LDA gives tetragonal intermetallic V2Ru (I4/mmm, no. 139) (remark: without LO-TO splitting) a top zone-centre optical mode of 357 cm-1.
GGA-PBEsol predicts that TaRh2 (Cmmm) (+0.8% biaxial strain in the (001) plane) has a lowest optical phonon frequency at Γ (imaginary shown as negative) of 91.40 cm-1.
SG4 predicts that orthorhombic Ba4Zn4SiGePb2 (Imm2, no. 44) has a density of states N(E) averaged over approximately E_F ± 0.4 eV of 0.423 states/eV per atom and a mixing energy relative to Ba2Zn2SiPb and Ba2Zn2GePb in the P-6m2 structure of -0.187 meV per atom.
r2SCAN+rVV10+SOC predicts that PbBi2S4 (R-3m) has a volume of 26.0 Å³ per atom. In experiments on PbBi2S4 (Pnma), the volume is 25.03 Å³/atom (diffraction).
GGA-PBEsol gives monoclinic SnHfGe2O8 (Cm, no. 8) a formation energy from the elements of -2.11 eV/atom.
GGA-PBEsol gives rhombohedral AlFeBiLaO6 (R3, no. 146) (remark: not the ground state) a c44 of 75.73 GPa, a highest spin magnetic moment among all atomic sites of 3.876 Bohr magnetons, a Poisson's ratio from the Hill-averaged bulk and shear moduli of 0.291, a v_L (polycrystal) of 5.945 km/s, a polycrystalline shear wave velocity of 3.227 km/s and a Debye temperature from elastic wave velocities of 475.4 K.
LDA predicts that hexagonal intermetallic LaAlSn (P-6m2, no. 187) has a lowest optical phonon frequency at Γ (imaginary shown as negative) of -55.33 cm-1.
GGA-PBEsol gives monoclinic MoGeO2 (C2/m, no. 12) ((010) in-plane biaxial strain of -3%, no out-of-plane cell relaxation) a calculated E_g of 0.00 eV.